Computed values

When the (100) face of ordered Ga₀.₈Al₀.₂As (Imm2, #44) (8.1 Å film) is calculated with r²SCAN, the calculated min. direct gap is 1.360 eV. As measured, Ga0.8Al0.2As (alloy, F-43m) has a band gap of 1.7 eV (film, host layers of quantum well solar cell).
When the (100) face of delta-TaNO (7.8 Å film) is calculated with HSEsol+SOC, the calculated min. direct gap is 3.096 eV. Measurements on bulk TaNO (C2/m) find a smallest direct gap of 2.59 eV (powder, optical).
When a two-dimensional crystal of InGa₅Te₄S₂ (Cm, #8) (1 layer) is calculated with HISS, the calculated min. direct gap is 2.636 eV and the harmonic average of the effective mass of holes over crystal directions is 0.316 mₑ.
When the (001) face of barium silver hafnium selenide BaAg₂HfSe₄ (I222, #23) (8.5 Å film) is calculated with optB88-vdW, the calculated min. direct gap is 1.718 eV.
We ran HSE06 on Mg3ZnO4 (Imm2) and found that its calculated min. direct gap is 4.563 eV.
When a (11-20) film of ScCuO2 (about 10 Å thick) is calculated with HSE06, the calculated min. direct gap is 3.580 eV.
We ran HSE06 on the (100) face of arsenopyrite-type RhP₂ (10.6 Å film) and found that its calculated min. direct gap is 0.383 eV.
When Ga₃AlSeTe₅ (Cm, #8) is calculated with HISS, the calculated min. direct gap is 1.577 eV.